Formula & Space group & Method & Result & measured \\
\hline
MnPt$_{4}$Cu$_{3}$ & R$\bar{3}$m & r2SCAN & D$_{calc}$ 15.26 g/cm³; energy relative to the most stable decomposition products 50 meV/atom; E$_{coh}$ per atom 4.99 eV/atom; DOS at the Fermi level 0.46 per eV per atom & - \\
copper metaborate B2CuO4 & - & r2SCAN & V/N 8.8 Å^3/atom & volume = 8.90 Å³/atom (diffraction) \\